Simulation summary

[HISS] Hg4MnSe2Te3 (space group Imm2) (remark: not the ground state): magnetization M = 0.50 Bohr magnetons per atom
[LDA] Bi1 O8 Sb1 Sc2 (space group Immm, orthorhombic): ΔE_f = -2.53 eV atom⁻¹
[r²SCAN] Al1 In2 N4 Sc1 (space group Cmmm, orthorhombic), at 6 GPa: minimum optical phonon frequency ω_min at the Γ point (imaginary modes negative) = 120.7 1/cm
[r2SCAN+rVV10] ZrVSe4 (space group C2/m): magnetization M = 0.19 Bohr magnetons per atom
[PET-OMat-S (machine-learned potential)] Ag2 Ca1 Te2 (space group P-3m1, trigonal): minimum optical phonon frequency ω_min at the Γ point (imaginary modes negative) = 34.85 1/cm
[r2SCAN+D3(BJ)] Au1 C1 N1 (space group P6mm, hexagonal): minimum optical phonon frequency ω_min at the Γ point (imaginary modes negative) = 229.9 1/cm
[PET-MAD-S 1.6 (machine-learned potential)] Cl6 K2 Sn1 (space group P-3m1, trigonal): stiffness matrix element C11 = 36.90 GPa, stiffness matrix element C12 = 11.22 GPa, stiffness matrix element C13 = 3.29 GPa, stiffness matrix element C33 = 14.11 GPa, stiffness matrix element C44 = -1.82 GPa, maximum phonon frequency at Γ (simulation cell) = 305.6 1/cm
[HSE06] Cs2KIrH6 (space group Fm-3m): m_e* = 0.79 mₑ
[HSE12s+SOC] Cs3TeO3F3 (space group R3): calculated band-gap energy = 5.16 eV
[PET-OMAD-S (machine-learned potential)] Nb1 Pt8 Ta1 (space group P4/m, tetragonal): atomic volume = 15.3 Å³ per atom
[PBEsol] Mn1 Ni7 (space group Fm-3m, cubic), -0.75% biaxial strain in the (001) plane: minimum optical phonon frequency ω_min at the Γ point (imaginary modes negative) = 143.1 1/cm
[HSE06] L10 VPt, +1% uniaxial strain along [001]: atomic volume = 13.9 Å³ per atom; vs expt.: unstrained VPt (P4/mmm): volume = 14.08 Å³/atom (diffraction)
[r²SCAN] Pb1 S1 Se2 Te1 Zn3 (space group Pm, monoclinic): hole effective mass (harmonic mean over directions) = 0.686 mₑ, maximum phonon frequency at Γ (simulation cell) = 306.0 1/cm, ΔE_mix vs. Pm PbZn3TeSe3 and Pm PbZn3TeS3 = -9.720 meV/atom
[optB86b-vdW] Ni1 Pt1 (space group R-3m, rhombohedral): magnetization M = 0.48 Bohr magnetons per atom; vs expt.: Ni1 Pt1 (disordered, Fm-3m): saturation moment per atom = 0.25 μB (disordered, vibrating sample magnetometer)
[HSE06] Ir1 Ni3 (space group Pm-3m, cubic): calculated band-gap energy = 0.00 eV
[HSE06] In5N2As3 (space group R3m), at 3 GPa: D(E) averaged from about 0.2 eV below to about 0.2 eV above E_F = 0.068 states/eV per atom
[PET-OMat-S (machine-learned potential)] As4 Mg3 Rb2 Si1 (space group C222, orthorhombic): atomic volume = 27.9 Å³ per atom
[PBEsol] SrCuAgPbSSe3 (space group P1): VRH shear modulus G = 13.26 GPa, VRH-averaged elastic modulus E = 35.53 GPa, ν_H = 0.340, polycrystalline longitudinal sound velocity = 2.967 km/s, polycrystalline transverse sound velocity = 1.461 km/s, Debye characteristic temperature from elastic data = 168.0 K
[PBEsol] Ga3In2P4Sb (space group Imm2): VRH shear modulus G = 36.59 GPa, VRH-averaged elastic modulus E = 93.23 GPa, ν_H = 0.274, Vickers hardness (empirical model) = 5.525 GPa, polycrystalline longitudinal sound velocity = 4.952 km/s, polycrystalline transverse sound velocity = 2.763 km/s
[HSE06] Al2 Cu1 Ni1 (space group P-6m2, hexagonal): bulk modulus K = 128 GPa
[PET-MAD-S 1.6 (machine-learned potential)] YInF4 (space group C2/c): atomic volume = 18.5 Å³ per atom
[PET-OMat-S (machine-learned potential)] Ba2 Bi1 Sn1 (space group P4/mmm, tetragonal): maximum phonon frequency at Γ (simulation cell) = 110.9 1/cm
[HSE12] alpha-Pt2Si, -1.2% biaxial strain in the (100) plane: atomic volume = 15.1 Å³ per atom; vs expt.: unstrained Pt2Si (I4/mmm): volume = 15.49 Å³/atom (diffraction)
[r²SCAN] HgZn3S3Te (space group R3m), +0.8% uniaxial strain along [1-100]: c = 40.24 angstrom, crystal density = 5.583 g/cm^3, mean NN distance = 2.410 angstrom, shortest Hg–X distance (X in the first shell) = 2.498 angstrom, first-shell Hg bond distance (max.) = 2.787 angstrom, average Poisson strain = -0.315 %